Calculated properties

Within r²SCAN, the neutral point defect Al_B in orthorhombic Al1 B1 Ga1 N3 [Cmc2_1] (24-atom cell, from the pure elements) is found to have a formation energy of -1.14 eV.
Within HSE, the point defect Cs_Rb in monoclinic O3 P1 Rb1 [P2_1/c] (1 in 8) is found to have a lattice constant a of 6.622 Å, a lattice constant b of 4.292 Å, a lattice constant c of 13.41 Å, a mean distance from the doped site to its 7 nearest neighbours of 3.122 Å and a change in volume per atom of 1.677 %.
Within r²SCAN, the point defect Cd_Al (4-fold site) in orthorhombic Ag2 Al2 Sr1 [Cmme] (1 in 12) is found to have a substitution energy of 0.11 eV.
orthorhombic Co1 Cu4 Ni2 [Immm] was studied in r²SCAN, where its magnetic moment equals 0.37 μB/atom.
A neutral Cu vacancy (12-fold site) in Cu2Ge [P4/nmm] (24-atom cell, Cu-rich) was studied in GGA-PBEsol, where its formation energy equals 0.75 eV.
Within r2SCAN+rVV10, the point defect As_P (9-fold site) in hexagonal Co6 Mg1 P4 [P-6m2] (1 in 12) is found to have a density of states within about 0.4 eV of the Fermi level of 0.552 states/eV per atom.
Within GGA-PBEsol, the neutral point defect V_O (3-fold site) in trigonal Cr1 La1 O8 P2 [P-3] (36-atom cell) is found to have a computed widest gap near the Fermi level of 1.978 eV and a computed gap between filled and empty levels of 1.978 eV.
Within HSE, the neutral point defect V_P in orthorhombic Li1 Mn1 O4 P1 [Cmcm] (28-atom cell) (remark: not the ground state) is found to have a computed widest gap near the Fermi level of 1.313 eV, a computed gap between filled and empty levels of 0.601 eV, a net spin moment of the cell of 15 μB and a largest spin moment on one atom of 3.490 μB.
Within r²SCAN, GaAl3Sb4 [Amm2] is found to have a lattice constant a of 4.368 Å, a lattice constant b of 8.728 Å and a lattice constant c of 12.34 Å.
Within r2SCAN+rVV10+SOC, the orthorhombic Au1 La1 S2(001) surface [Pmma] (5.8 Å film) is found to have an electron affinity of 3.09 eV.
Ti substituting for W (14-fold site) in W [Pm-3n] (12.5% Ti) was studied in r²SCAN, where its density of states within about 0.4 eV of the Fermi level equals 0.629 states/eV per atom.
A neutral Gd vacancy in SrGd2O4 [Fd-3m] (28-atom cell) was studied in r²SCAN, where its net spin moment of the cell equals 46 μB and its largest spin moment on one atom equals 6.912 μB.
Within BLYP, the tetragonal Cl3 K1 Mn1(100) surface [P4/mbm] (3.4 Å film) (remark: not the ground state) is found to have a computed band gap of 0.87 eV.
the perovskite NaCoF3(100) surface (11.2 Å film) was studied in r2SCAN+rVV10 (remark: not the ground state), where its electron affinity equals 3.70 eV.
Within CAM-B3LYP, a neutral O interstitial in BiVO4 [Pnna] (48-atom cell) is found to have a computed widest gap near the Fermi level of 5.834 eV and a computed gap between filled and empty levels of 5.834 eV.
Within r2SCAN+D3(BJ)-ATM+SOC, the rhombohedral O3 Sr1 Ti1(11-20) surface [R-3] (8.0 Å film) is found to have a computed smallest direct gap of 3.982 eV. In experiments on bulk O3 Sr1 Ti1 (Pm-3m), the smallest direct gap is 3.74 eV (photoelectrolysis quantum efficiency).
cubic Ge1 Ta1 [P2_13] was studied in r²SCAN, where its formation energy equals -0.31 eV/atom.
orthorhombic Mg2 Rh1 [Cmcm] was studied in HISS, where its computed band gap equals 0.00 eV.
Within HSE, the point defect W_Bi in rhombohedral Bi2 Ge1 Te4 [R-3m] (1 in 8) (remark: doubtful: it includes the strain energy of another functional's geometry) is found to have a substitution energy of 1.78 eV.
the tetragonal Co5 Ta4(100) surface [I4/mmm] (12.0 Å film) was studied in r²SCAN, where its density of states within about 0.2 eV of the Fermi level equals 0.918 states/eV per atom.
rhombohedral Al1 Cd1 Sb1 Se1 [R3m] was studied in PET-OMAD-S (machine-learned potential), where its volume equals 28.5 Å³/atom.
A two-dimensional structure of monoclinic Pt1 S4 Se2 Sn2 [Cm] (1 layer) was studied in HISS (remark: doubtful), where its ionization potential equals 6.89 eV.
Within GGA-PBEsol, tetragonal Hg4 Mg1 S1 Te4 [I-4m2] is found to have a volume of 32.3 Å³/atom.
BaSrV4Mo2O16 [C2/m] was studied in GGA-PBEsol, where its magnetic moment equals 0.15 μB/atom.
Within r²SCAN, tetragonal I1 Nb1 Se12 Ta2 [P-42_1c] is found to have a volume of 28.4 Å³/atom.
Within GGA-PBEsol, the point defect Ga_B in B27-TiB (25% Ga) is found to have a density of states within about 0.4 eV of the Fermi level of 0.591 states/eV per atom.
A two-dimensional structure of monoclinic Pd1 Se4 Sn1 [P2/m] (1 layer) was studied in LDA (remark: doubtful: it includes the strain energy of another functional's geometry), where its formation energy equals -0.24 eV/atom.
Within LDA, monoclinic Cu1 O3 Si1 [P2_1/m] (remark: not the ground state) is found to have a computed widest gap near the Fermi level of 2.344 eV and a computed gap between filled and empty levels of 0.000 eV. In experiments on Cu1 O3 Si1 (dehydrated dioptase, R-3), the band gap is 3.52 eV (powder, 300 K, UV-VIS reflectance).
The point defect In_Al in tetragonal Al2 Mg1 Se4 [P-42m] (1 in 8) was studied in r²SCAN, where its computed widest gap near the Fermi level equals 2.381 eV and its computed gap between filled and empty levels equals 2.381 eV.
A film with its surfaces parallel to the (101) planes of Cu1 Ga2 Te4 (about 10 Å thick (on the ordered crystal's own axes), with S for the outermost Te) was studied in HSE, where its computed band gap equals 0.00 eV.
Ba substituting for La in LaO2 [Immm] (1 in 10) was studied in HSE (remark: doubtful), where its net spin moment of the cell equals 1 μB.
orthorhombic As1 Ba2 P1 Ru2 [Imma] was studied in HSE, where its computed band gap equals 0.00 eV.